Computed values

According to HSE06+D3, MgSnO2 (I4mm) has a lattice constant a of 3.799 Å, a c-axis length of 9.232 Å, a theoretical density of 4.363 g/cm^3, a nearest-neighbor distance averaged over all atoms of 2.047 Å, a min. O–1NN distance of 2.014 Å and a longest O bond length in the first coordination shell of 2.149 Å.
Measurements on Li2CdGeSe4 (Pna21) find a band gap of 2.5 eV (powder, diffuse reflectance). According to optB88-vdW, Li₂CdGeSe₄ (I4̄2m) has a computed lowest direct bandgap of 0.934 eV.
At the MVS level, BiPO4 (Cmcm) (at 2 GPa) shows a computed lowest direct bandgap of 4.960 eV.
At the DFT (r2SCAN) level, Hg3Zn5S5Se3 (P3m1) (+2.4% biaxial strain in the (0001) plane) shows a min. optical phonon freq. at Γ (imag. as negative) of 13.10 1/cm.
At the DFT (PBEsol) level, BaRuAs (P4/nmm) shows an E_f of -0.7 eV per atom.
According to PET-OMAD-S (machine-learned potential), In2Ga5P3As4 (R3m) (remark: without LO-TO splitting) has a highest Γ-point phonon frequency of 351 1/cm.
At the PBEsol+D3 level, ZnGa₂O₄ (Cmcm) (remark: doubtful: it includes the strain energy of another functional's geometry) shows an E_f of -1.9 eV per atom.
According to DFT (r2SCAN), Ge₂Si₅C (Pmm2) (remark: without LO-TO splitting) has a highest Γ-point phonon frequency of 715 1/cm.
According to DFT (r2SCAN), ordered Ge₀.₂₅Si₀.₇₅ (C2/m) has a min. optical phonon freq. at Γ (imag. as negative) of 99.86 1/cm.
According to hybrid DFT (HSE06), TaNb₅N₆ (P6̄2m) has an E_f of -1.3 eV per atom.
At the hybrid DFT (HSE06) level, Zr3N2 (R-3m) (at 4.5 GPa) shows a min. optical phonon freq. at Γ (imag. as negative) of 103.3 1/cm.
At the DFT (PBEsol) level, MgSnF₆ (Fm3̄m) (remark: doubtful) shows a directional harmonic mean hole mass ⟨1/mh*⟩⁻¹ of 2.806 m_0.
According to PET-OMAD-S (machine-learned potential), RhPt₂ (P3̄m1) has a cell volume per atom of 14 Å³/atom.
According to PET-OMat-S (machine-learned potential), Ti₂Sn (P6₃/mmc) (biaxial ε∥ = +3%, (0001) plane) has a min. optical phonon freq. at Γ (imag. as negative) of 68.10 1/cm.
According to DFT (PBEsol), Ag₇Cu (Fm3̄m) has a bulk modulus of 123 GPa.
At the DFT (r2SCAN) level, FrRb₃TeSe (I2₁2₁2₁) shows an εs of 6.